Computed values

| Crystal | Symmetry | System | Theory | Remark | Result | experimental value |
|---|---|---|---|---|---|---|
| Ba2SnTiO6 | P4/mmm | started as P4/mmm | MACE-MPA-0 (machine-learned potential) | - | average volume per atom 13.8 Å3/atom | - |
| GaBSb$_{2}$ | P-4m2, no. 115 | - | r2SCAN | - | elastic tensor component C$_{44}$ 59.85 GPa; ν$_{H}$ 0.219; empirical Vickers hardness estimate 7.548 GPa; polycrystalline longitudinal sound velocity 4.895 km s⁻¹; transverse elastic wave velocity in the polycrystal 2.936 km s⁻¹; Debye temperature from elastic constants 339.1 K | - |
| ordered W$_{0.5}$Mo$_{0.5}$S$_{1.5}$Se$_{0.5}$ | - | atomically thin sheet | LDA | doubtful | CBM depth below vacuum 3.91 eV | - |
| thallium bismuth selenide | R-3m, no. 166 | - | r2SCAN | - | effective mass of electrons 0.13 m0 | - |
| ordered In$_{0.5}$Ga$_{0.5}$Se | - | atomically thin sheet, strained +4% along both in-plane axes | PBE+D3(BJ) | doubtful | CBM depth below vacuum 4.88 eV | - |
| ScNbO4 | Cmmm | +1.5% uniaxial strain along [010] | LDA | - | calculated lowest direct bandgap 2.114 eV | unstrained ScNbO4 (monoclinic wolframite-type, P2/c): band gap = 4.8 eV (powder, UV-vis diffuse reflectance) |
| B20 MnSi | P213 | - | r2SCAN | - | net spin moment 0.97 Bohr magnetons per atom | saturation moment per atom = 0.2 μB (below Curie temperature) |
| InRuSn$_{4}$ | I4/mcm, no. 140 | - | PBEsol | - | incompressibility 76 GPa | - |
| KBiSn$_{2}$O$_{6}$ | C2/m, no. 12 | - | MACE-MPA-0 (machine-learned potential) | - | ΔE$_{f}$ -1.57 eV/atom | - |
| fluorite cadmium fluoride | - | (001) plane strained biaxially by -3.6% | PBEsol | - | static k value 7.8 | unstrained CdF2 (Fm-3m): static permittivity = 8.33 (300 K, at 0.1-10 MHz) |
| Li$_{2}$ZrTeO$_{6}$ | R3, no. 146 | (0001) plane strained biaxially by +0.8% | PBE | doubtful | hole effective mass (harmonic mean over directions) 2.341 m0 | - |
| ordered Hf$_{0.5}$Ti$_{0.5}$N | C2, no. 5 | - | r2SCAN | - | calculated bandgap 0.00 eV | - |